Calculated properties

## Ce2Cl2MnN2 (space group I4/mmm), +1% strain applied along the [001] axis
MACE-MPA-0 (machine-learned potential) results
strain energy: 0.193 meV per atom
σ (uniaxial, tension positive): 0.285 GPa

## Ge3Sn4 (space group C2/m)
revPBE results
volume per atom: 26.0 Å3/atom

## Dy9Ni2As4 (space group P4/mbm)
PBE results
volume per atom: 23.3 Å3/atom

## Li2NbO6Ta (space group P4/m)
PBE results
effective mass of electrons: 0.46 m_0

## MnOsTi2 (space group Fm-3m), at 4.5 GPa
PBE results
volume per atom: 13.8 Å3/atom

## AlAsInSb (space group Pmm2)
r2SCAN results
remark: without LO-TO splitting
highest Γ-point phonon frequency: 329 cm⁻¹

## P2SrZn2 (space group P-3m1)
PBEsol results
a: 4.043 Å
c: 7.013 Å
mass density: 4.689 g/cm^3
average nearest-neighbor distance: 2.548 Å
experiment: a = 4.1 Å (powder, Guinier X-ray diffraction)

## vacancy-ordered double perovskite Rb2TiCl6 (space group Fm-3m)
GW (G₀W₀@PBE) results
calculated E_g: 4.91 eV

## AsBiRb6 (space group P4/mmm), at 1.5 GPa
PET-OMat-S (machine-learned potential) results
volume per atom: 39.2 Å3/atom

## AuGe2SbTe5 (space group P3m1), -2% isotropic strain within the (0001) plane
LDA results
density of states within about 0.2 eV of the Fermi energy: 0.620 states/eV per atom

## La3TaO7 (space group C2221), on the lattice of Y3TaO7
PBEsol results
calculated minimum direct energy gap: 3.711 eV
experiment: unstrained La3TaO7 (orthorhombic weberite, Cmcm): band gap = 4.6 eV

## CaF2-type cobalt disilicide, -2% isotropic strain within the (001) plane
r2SCAN results
remark: without LO-TO splitting
highest Γ-point phonon frequency: 366 cm⁻¹

## MgSnO2 (space group Imma)
r²SCAN+rVV10 results
direction-averaged hole mass m_h (harmonic mean): 0.443 m_0

## Mo4S5Se3 (space group P3m1)
optB88-vdW results
calculated minimum direct energy gap: 1.226 eV

## AuCuSn8 (space group C222), -3.6% isotropic strain within the (100) plane
r2SCAN results
calculated E_g: 0.00 eV

## YScGaN3 (space group P3m1), -1.2% biaxial strain in the (0001) plane
PBEsol results
a: 3.194 Å
c: 7.739 Å
mass density: 5.966 g/cm^3
average nearest-neighbor distance: 2.224 Å
shortest Y–X distance (X in the first shell): 2.333 Å
distance from yttrium to the furthest atom in its first coordination sphere: 2.338 Å

## MgO3Zn2 (space group P3m1), -1.5% isotropic strain within the (0001) plane
vdW-DF-C09 results
effective mass of electrons: 0.22 m_0

## SRO (space group Imma)
SevenNet-l3i5 (machine-learned potential) results
structural energy difference relative to the C2/m form: -27.66 meV per atom

## ordered SnS1.5Se0.5 (space group Cm), +1.5% isotropic strain within the (100) plane
GW (G₀W₀@PBE) results
calculated E_g: 1.41 eV

## SSeSnZn (space group P3m1)
LDA results
effective mass of electrons: 0.10 m_0

## zincblende silicon carbide
PBEsol results
single-crystal elastic constant C44: 243.8 GPa
Poisson's ratio (Voigt–Reuss–Hill average): 0.170
Vickers hardness (empirical model): 28.25 GPa
longitudinal sound velocity v_l (polycrystalline): 12.10 km s⁻¹
S-wave velocity of the polycrystalline material: 7.629 km s⁻¹
θ_D^el: 1147 K
experiment: C44 = 236 GPa, Poisson's ratio = 0.17 (β), Vickers hardness = 34 GPa, longitudinal speed of sound = 11.2 km/s (cubic), Debye temperature = 1200 K (3C, quoted as acoustic-phonon Debye temperature, approximate); SiC (phase not stated): transverse speed of sound = 7640 m/s (ceramic, density 3.1 g/cm3, acoustic microscopy pulse echo)

## InGa3O6 (space group R3), -1.5% uniaxial strain along [0001]
HSE06@PBE results
calculated E_g: 3.81 eV
experiment: (In0.25Ga0.75)2O3 (alloy): band gap = 4.55 eV (film)

## AlCoCu (space group F-43m)
LDA results
volume per atom: 13.2 Å3/atom

## ordered Hf0.5Zr0.5 (space group P-6m2), +2% isotropic strain within the (0001) plane
LDA results
remark: without LO-TO splitting
highest Γ-point phonon frequency: 148 cm⁻¹

## Fe2Ni (space group P-3m1), -2.4% biaxial strain in the (0001) plane
PBE results
a: 3.932 Å
c: 2.492 Å
mass density: 8.480 g/cm^3
average nearest-neighbor distance: 2.406 Å
shortest Ni–X distance (X in the first shell): 2.429 Å
distance from nickel to the furthest atom in its first coordination sphere: 2.492 Å

## InS2ScTe (space group Imm2)
PBEsol results
remark: doubtful
direction-averaged hole mass m_h (harmonic mean): 3.277 m_0

## Zr3Si3N8 (space group R3)
PBE results
formation energy per atom: -1.05 eV atom⁻¹

## ordered Hf0.5Ti0.5O2 (space group Pc), -0.5% isotropic strain within the (001) plane
PBE results
strain energy: 0.647 meV per atom
mean in-plane stress σ_∥ (positive = tensile): -1.638 GPa

## BaO3Sr2 (space group P-3m1)
RPBE results
bulk modulus K: 72 GPa

## Si6TaWZr (space group P2), +1.5% strain applied along the [010] axis
RPBE results
calculated E_g: 0.00 eV

## ZnCdSSe (space group Pm), +2% uniaxial strain along [010]
HSE06@PBE results
calculated minimum direct energy gap: 1.862 eV
experiment: Cd0.5Zn0.5S0.5Se0.5 (wurtzite, P63mc): band gap = 2.43 eV (film, 300 K, optical transmission)

## Sn2Ge3SiN8 (space group C2)
MACE-MPA-0+D3(BJ) (machine-learned potential) results
remark: without LO-TO splitting
highest Γ-point phonon frequency: 792 cm⁻¹